compound & space group & case & functional & remark & largest single-site spin moment (m$_{max}$) [Bohr magnetons] & measured \\
\hline
CoRu$_{15}$Ge$_8$Si$_8$ & P1 & - & PBE+rVV10L & - & 0.793 & - \\
hexagonal perovskite RbNiCl$_3$ & - & - & LDA (VWN)+U & not the ground state & 1.615 & ordered moment = 1.2 μB (for Ni, neutron diffraction) \\
HfCoSi & Imm2 & under -0.75% of biaxial strain in the (110) plane (on the ordered crystal's own axes) & vdW-DF-C09 & - & 0.292 & - \\
TiNbO$_4$ & I$\bar{4}$m2 & - & DFT-PBE & - & 0.462 & - \\
AgCrSe$_2$ & R3m & - & DFT-PBEsol & - & 3.205 & ordered moment = 2.53 μB (hexagonal delafossite-type, polar R3m, for Cr, 1.5 K, neutron powder diffraction) \\
CrSiTe$_3$ & R$\bar{3}$ & two-dimensional structure, 2 monolayers & DFT (LDA) & - & 2.828 & - \\
T′-Nd2CuO4 & I4/mmm & - & DFT-HSE06 & - & 2.842 & ordered moment = 1.3 μB (for Nd, 0.4 K, neutron diffraction) \\
CoFe(11$\bar{2}$0) surface & R$\bar{3}$m & film 7.5 angstroms in thickness & DFT-PBEsol & - & 2.890 & - \\
CdCl2-type CoCl$_2$ & - & two-dimensional structure, 1-layer slab & PBE+U & - & 2.608 & - \\
MnTiI6 & R3 & - & DFT (LDA) & - & 4.055 & - \\
H$_4$FeO$_2$Cl$_2$ & C2/m & - & r2SCAN+rVV10 & - & 3.660 & - \\
MnSe & R$\bar{3}$m & - & DFT (LDA) & - & 4.417 & - \\
MnPtS$_4$ & P2/m & two-dimensional structure, 1-layer slab & DFT (LDA) & - & 2.814 & - \\
orthorhombic CeLaAl2Si2(010) surface & Imm2 & 8.5 Å thick film & DFT-PBE & - & 0.855 & - \\
GeSi$_5$N$_8$ & Pm & neutral vacancy on the silicon sublattice (site 4 of 5), 28-site supercell & DFT-PBE & doubtful & 0.591 & - \\
SnF$_4$ & I4/mmm & oxygen incorporated on the fluorine sublattice (1-fold site), 5% O doping, +0.8% biaxial strain in the (001) plane & HSE06+D3(BJ) & doubtful: differences from other cells or methods may come from unequal k-meshes, smearings or other settings & 0.783 & - \\
β-Si3N4 & P63/m & V substituting for Si, 1 in 12 & DFT-PBEsol & doubtful & 0.912 & - \\
Ta$_2$O$_5$ & C2/m & nitrogen incorporated on the oxygen sublattice (site 1 of 3), dopant: N, 5% & DFT-r2SCAN & doubtful & 0.553 & - \\
Na$_2$Ti$_3$Cl$_8$ & R3m & neutral vacancy on the sodium sublattice (site 1 of 2), 26-site supercell & DFT-r2SCAN & - & 0.139 & - \\
rhombohedral V$_2$O$_3$ & - & - & DFT-PBEsol & - & 0.806 & ordered moment = 1.2 μB (for V) \\
CrF$_2$(010) surface & P2$_1$/c & film 11.6 angstroms in thickness & SCAN & - & 3.800 & - \\
HfTi$_2$VO$_8$ & P2/m & - & WC & - & 0.942 & - \\
Ni2SiO4 & Fd-3m & - & DFT-PBEsol & doubtful & 1.559 & Ni2SiO4 (Pnma): ordered moment = 2.08 μB (for Ni, 2 K, neutron powder diffraction) \\
K$_2$MgMnF$_6$ & C2/m & - & DFT (LDA) & - & 4.863 & - \\